DFT results

Crystal; Symmetry; Case; Theory; Remark; Result; observed
Hf2TcAl; Fm-3m; (111) surface; r²SCAN; -; surface energy 2.14 J/m²; -
TaNbO4; I41md; (211) surface; r²SCAN; may be polar; surface energy 1.27 J/m²; -
normal spinel Al₂MgO₄; -; (100) face; r²SCAN; -; ionization energy 6.52 eV; -
Sb₂AsSe₂; C2/m; -; r²SCAN; -; electronic permittivity by r2SCAN 18.61; -
Al₂ZnGeN₄; Pmn2₁; -; r²SCAN; -; "shear modulus 117 GPa; Young's modulus 294 GPa"; -
Li2ZrCl6; P-31m; -; r²SCAN; -; magnetic moment 0.00 μB per atom; -
Sc₁₁Ge₁₀; I4/mmm; -; r²SCAN; -; "mean ε2 of the transitions between bands from 800 to 2500 nm 30.3; mean absorption of a small sphere in water from 700 to 1350 nm 4.4 μm² per μm³; mean absorption of a small sphere in water from 400 to 700 nm 12.7 μm² per μm³"; -
VTl₃Se₄; I-43m; -; r2SCAN+rVV10; -; formation energy -0.64 eV per atom; -
CoTaGe; Pnma; -; r²SCAN; -; magnetic moment 0.00 μB per atom; -
tetradymite-type Sb₂Te₂Se; -; -; HSE; without spin-orbit coupling; theoretical band gap 0.35 eV; band gap = 0.34 eV (296 K, optical transmission)
MnCrSi₂; P2₁; -; GGA-PBEsol; -; "mean linear thermal expansion at 300 K in the full quasi-harmonic approximation by PBEsol 7.1 10⁻⁶/K; share of the positive part of the expansion at 300 K that modes with a negative Grüneisen parameter cancel, by PBEsol 0.00 %"; -
Mn2CoGe; Imm2; -; r2SCAN+DMFT at 600 K with a fixed double counting, paramagnetic, with an assumed rate for phonons; -; "resistivity at 600 K by DMFT 166 μΩ cm; paramagnet's Seebeck coefficient at 600 K by DMFT 0.0 μV/K"; -
PbCl2-type ThS₂; -; (010) face; r2SCAN+rVV10; -; surface energy 0.87 J/m²; -
Ru₃Zr₂Y; P-3m1; -; r²SCAN; -; formation energy -0.59 eV per atom; -
YZr3N4; Cmmm; (201) surface; r²SCAN; -; surface energy 1.46 J/m²; -
tetragonal Fe₃B; I-4; -; r²SCAN; -; "shear modulus 95 GPa; Young's modulus 246 GPa"; Fe3B (amorphous): Young's modulus = 178 GPa